Computed values

Within r2SCAN, cubic ordered FeCo2Ge0.75Si0.25 (space group Pm-3m) is found to have a largest local moment of 3.14 Bohr magnetons, a saturation magnetization of 1.53 T, an absolute DOS spin polarization at E_F of 99 % and a FM stabilisation energy against the most favourable competing order of 122 meV per magnetic atom.
Within r2SCAN, rhombohedral Tl3CrWCl9 (space group R3m) is found to have a calculated bandgap of 0.49 eV.
Lu2CrF8 (space group Cmmm) was studied in r2SCAN+U, where its mean atomic volume equals 19.8 Å^3/atom.
Within HSE06, rhombohedral cesium hexafluorotantalate (space group R-3) is found to have a calculated smallest direct gap of 8.74 eV, a mass per unit volume of 4.40 g/cm3 and an energy above the lowest-energy combination of other phases of -72 meV per atom.
Within HSE06, rhombohedral K2Sr3Si8 (space group R-3m) is found to have a calculated smallest direct gap of 1.68 eV.
monoclinic K2TlBiCl6 (space group P21) was studied in r2SCAN+rVV10, where its mass per unit volume equals 3.81 g/cm3, its energy above the lowest-energy combination of other phases equals 29 meV per atom and its atomisation energy per atom equals 3.14 eV/atom.
pyrargyrite (silver thioantimonite) (space group R3c) was studied in PBE, where its magnetic moment equals 0.00 μ_B/atom.
tetragonal CaCu4Al8 (space group I4/mmm) was studied in r2SCAN, where its mean atomic volume equals 15.1 Å^3/atom.
Within PBE, hexagonal ReOs (space group P-6m2) is found to have a magnetic moment of 0.00 μ_B/atom.
Within r2SCAN, NaSr2Cd (space group Fm-3m) is found to have a mass per unit volume of 3.44 g/cm3, an energy above the lowest-energy combination of other phases of 55 meV per atom, an atomisation energy per atom of 1.56 eV/atom and a density of states at the Fermi level of 1.15 per eV per atom.
tetragonal UGeTe (space group I4/mmm) was studied in r2SCAN (remark: the crystal is unstable), where its −ΔE_rxn with H2O(s) equals 3.17 eV per molecule.
Within r2SCAN, orthorhombic ScPt2Si (space group Cmcm) is found to have a bulk modulus K of 189 GPa.
Hg2GeSe4 (space group I-4) was studied in r2SCAN+rVV10, where its E_f equals -0.28 eV/atom.
Within r2SCAN, CaNiO3 (space group P63mc) is found to have a mass per unit volume of 4.34 g/cm3, an energy above the lowest-energy combination of other phases of 36 meV per atom and an atomisation energy per atom of 4.92 eV/atom.
Within DD-r2SCANH with spin-orbit coupling, orthorhombic yttrium indium oxide is found to have a calculated bandgap of 5.32 eV. When YInO3 (P63cm) is measured, the band gap is 3.8 eV (powder, diffuse reflectance edge).
Within r2SCAN, monoclinic Co5H3 (space group C2/m) is found to have a calculated bandgap of 0.00 eV.
Within r2SCAN+rVV10, orthorhombic LuSeCl (space group Pmmn) is found to have a magnetic moment of 0.00 μ_B/atom.
Within r2SCAN, orthorhombic Al2SiCN2 (space group Cmc21) is found to have a calculated bandgap of 3.91 eV.
orthorhombic MnFeCo (space group Pnma) was studied in r2SCAN, where its E_f equals -0.07 eV/atom.
Within r2SCAN+U, triclinic ZnMn4Fe2O7 (space group P-1) is found to have a largest local moment of 4.23 Bohr magnetons, a saturation magnetization of 0.00 T and a FM stabilisation energy against the most favourable competing order of -58 meV per magnetic atom.
Within r2SCAN+rVV10, tetragonal Ba4Zr5O8N4 (space group I4/mmm) is found to have a mass per unit volume of 6.16 g/cm3, an energy above the lowest-energy combination of other phases of -25 meV per atom and an atomisation energy per atom of 6.81 eV/atom.
monoclinic HoHfTa3C5 (space group Cm) was studied in PBE, where its mean atomic volume equals 12.1 Å^3/atom.
Within r2SCAN+rVV10, RbNaO (space group Pnma) is found to have a mass per unit volume of 4.01 g/cm3, an energy above the lowest-energy combination of other phases of 40 meV per atom and an atomisation energy per atom of 2.83 eV/atom.
orthorhombic Mn3AsSe2 (space group Immm) was studied in r2SCAN (remark: the magnetic order is undecided), where its largest local moment equals 4.28 Bohr magnetons, its saturation magnetization equals 0.00 T, its absolute DOS spin polarization at E_F equals 0.0 % and its FM stabilisation energy against the most favourable competing order equals -4 meV per magnetic atom.
orthorhombic dititanium nitride (space group Pnma) was studied in r2SCAN, where its mass per unit volume equals 4.93 g/cm3, its energy above the lowest-energy combination of other phases equals 14 meV per atom, its atomisation energy per atom equals 6.16 eV/atom and its density of states at the Fermi level equals 0.49 per eV per atom. Experiment gives Ti2N (P42/mnm) a density of 4.91 g/cm³ (X-ray density).
Within r2SCAN, tetragonal Y6Fe9Co4Sb (space group I4/mcm) is found to have an E_f of -0.22 eV/atom.
Within r2SCAN, tetragonal AgGaI4 (space group P-42c) is found to have a mean atomic volume of 41.9 Å^3/atom.
Within HSE06, orthorhombic fluorosilane (space group Cmc21) is found to have a calculated smallest direct gap of 7.36 eV.
Within r2SCAN, tetragonal U2OsC2 (space group I4/mmm) is found to have a magnetic moment of 0.00 μ_B/atom.
hexagonal calcium monophosphide (space group P-62m) was studied in HSEsol, where its E_f equals -1.21 eV/atom.
Within r2SCAN, Lu2Mg3Co2 (space group Cmmm) is found to have a magnetic moment of 0.00 μ_B/atom.
NaLi2AlP2 (space group I-42d) was studied in r2SCANh, where its E_f equals -0.76 eV/atom.